Computed values

| Compound | Symmetry | Case | Theory | Mean atomic volume [Å³/atom] | experiment |
|---|---|---|---|---|---|
| MgZn2S3 | I-4m2 | - | WC | 21 | - |
| gold (Au) | - | +1% biaxial strain in the (001) plane | DFT (PBE) | 18 | unstrained Au (Fm-3m): volume 16.96 Å³/atom (diffraction) |
| ordered Ga0.5Al0.5N | P3m1 | - | SevenNet-0 (machine-learned potential) | 11 | - |
| rock-salt TaC | Fm-3m | +1% biaxial strain in the (001) plane | DFT (PBE) | 11 | unstrained TaC (Fm-3m): volume 11.04 Å³/atom (diffraction) |
| LaIrSi3 | I4mm | +1% biaxial strain in the (001) plane | PW91 | 19 | unstrained LaIrSi3 (I4mm): volume 18.04 Å³/atom (diffraction) |
| cubic tripotassium bismuthide | - | - | DFT (PBEsol) | 39 | K3Bi (P63/mmc): volume 45.17 Å³/atom (diffraction) |
| BN | F-43m | at 4 GPa | DFT (PBE) | 6 | BN (F-43m) at ambient pressure: volume 5.91 Å³/atom (diffraction) |
| CsCl-type ruthenium monosilicide | Pm-3m | -1.5% uniaxial strain along [110] | PET-OMAD-S (machine-learned potential) | 12 | - |
| Sc2NiPd | Fm-3m | - | DFT-LDA | 16 | - |
| hexagonal graphite (carbon) | - | -1.2% biaxial strain in the (0001) plane | rev-vdW-DF2 | 8 | unstrained C (P63/mmc): volume 8.82 Å³/atom (diffraction) |
| LaAuGe | P63mc | - | DFT (PBE) | 24 | volume 23.45 Å³/atom (diffraction) |
| B2 ruthenium monoaluminide | - | - | PET-OMat-S (machine-learned potential) | 14 | volume 13.39 Å³/atom (diffraction) |
| full-Heusler LuPd2Sn | - | - | r2SCAN meta-GGA | 19 | volume 18.34 Å³/atom (diffraction) |
| hcp Cd | P63/mmc | - | r2SCAN meta-GGA | 22 | volume 21.59 Å³/atom (diffraction) |
| GaBNP | P3m1 | -3% biaxial strain in the (0001) plane | DFT (PBEsol) | 11 | - |
| half-Heusler ScPdSb | - | at 6 GPa | DFT (PBEsol) | 20 | - |
| TiRuRhAl | P4mm | - | DFT (PBEsol) | 14 | - |
| wurtzite ZnS | P63mc | -2% uniaxial strain along [0001] | DFT (PBEsol) | 19 | unstrained ZnS (P63mc): volume 19.81 Å³/atom (diffraction) |
| 3R-calcium disilicide | - | +2.4% uniaxial strain along [11-20] | r2SCAN meta-GGA | 23 | unstrained CaSi2 (P-3m1): volume 22.25 Å³/atom (diffraction) |
| α-alane (aluminium hydride) | - | +2% biaxial strain in the (10-10) plane | DFT (PBE) | 9 | unstrained AlH3 (Pnnm): volume 9.52 Å³/atom (293 K, diffraction) |
| magnesium monoxide (MgO) | - | at 3 GPa | PET-MAD-S 1.6 (machine-learned potential) | 9 | MgO (Fm-3m) at ambient pressure: volume 9.34 Å³/atom (296 K, diffraction) |
| MgS2 | Pa-3 | - | DFT (PBEsol) | 19 | - |
| B32 NaIn | - | +2.4% biaxial strain in the (001) plane | DFT (PBE) | 26 | unstrained NaIn (Fd-3m): volume 24.63 Å³/atom (diffraction) |
| LiRuGa2 | Fm-3m | - | revTPSS | 13 | volume 14.03 Å³/atom (diffraction) |